Simulation summary

compound	space group	experimental value	method	mean atomic volume [Å³ per atom]
ScAlN2	Cm	-	DFT-PBE	12.3
strontium aluminum silicide SrAlSi	P-6m2	-	DFT-PBEsol	24.2
AgReO4	I41/a	volume 14.18 Å³/atom (297 K, diffraction)	SevenNet-l3i5 (machine-learned potential)	15.1
Ni-Au-Bi compound Ni2AuBi	Fm-3m	-	DFT-PBEsol	15.4